Calculated properties

Q: What does PET-MAD-S 1.6 (machine-learned potential) give for hexagonal close-packed Pb?
A: The V/N is 31 Å3/atom.
As measured, Pb (P63/mmc) has a volume of 29.31 Å³/atom (diffraction).

Task: estimate the PBE result for the (11-20) surface of CdSnMoO6 (P312) (5.3 Å film).
Answer: electron affinity 5.0 eV

Q: What does MS2 give for Hf substituting for Ti (site 2 of 3) in Ti3Ta3Al2C4 (P3m1) (11.1% Hf)?
A: The DOS near EF (about ±0.4 eV) is 0.304 states/eV per atom.

Q: What does PBE give for monoclinic CoGe?
A: The DOS near EF (about ±0.2 eV) is 0.556 states/eV per atom.

Task: estimate the PBE result for a (100) slab of tetragonal CeOPRu (P4/nmm, #129) (8.0 Å thick film).
Answer: γ_surf 1.5 J/m^2

Task: estimate the PET-OMat-S (machine-learned potential) result for a neutral missing Ge atom (site 1 of 2) in tetragonal Ge5N8Si (I-4, #82) (28-atom cell, μi = μi(pure element)).
Answer: E_f 7.7 eV

Task: estimate the vdW-DF-cx result for SnSiC2 (P-4m2).
Answer: Hill-averaged shear modulus GH 118.1 GPa, E_Hill 284.8 GPa, E_mix (ref. SiC and SnC, both F-43m) 98.78 meV/atom, ν_VRH 0.206, longitudinal sound speed in the polycrystalline material 7.711 km/s and transverse acoustic velocity vT in polycrystalline form 4.694 km/s

Q: What does MACE-MPA-0 (machine-learned potential) give for a neutral missing Al atom (10-fold site) in monoclinic Al8Fe4Th (C2/m, #12) (26-atom cell, μi = μi(pure element))?
A: The E_f is 2.1 eV.

Q: What does AM05 give for orthorhombic GeO16Si6Sn (Fmmm, #69)?
A: The V/N is 9 Å3/atom.

Q: What does r2SCAN+D3(BJ) give for a sheet of HfZr2SnS8 (Cm) (1 layer)?
A: The electron affinity is 5.6 eV.

Task: estimate the PBE result for a (11-20) slab of trigonal CdMg2O4Zn (P3m1, #156) (8.2 Å thick film).
Answer: electron affinity 3.9 eV

Q: What does PBE+D3(BJ) give for a two-dimensional structure of orthorhombic S3Sb4Se3 (Pmc2_1, #26) (thickness of 2 layers) (remark: doubtful)?
A: The VBM depth below vacuum is 5.1 eV.

Q: What does PBEsol give for a (010) slab of monoclinic NbO4Y (P2/c, #13) (10.8 Å thick film)?
A: The electron affinity is 3.9 eV.

Task: estimate the PET-OMAD-S (machine-learned potential) result for a neutral Ga interstitial in In3GaSe4 (P3m1) (32-atom cell, from the pure elements) (remark: doubtful: it includes the strain energy of another functional's geometry).
Answer: E_f 0.9 eV

Task: estimate the PBE+D3 result for a (010) slab of orthorhombic As2OSi2 (Cmc2_1, #36) (12.6 Å thick film) (remark: doubtful: it includes the strain energy of another functional's geometry).
Answer: γ_surf 0.8 J/m^2

Task: estimate the r2SCAN result for a (001) slab of rocksalt BrLi (Fm-3m, #225) (16.5 Å thick film).
Answer: electron affinity 1.2 eV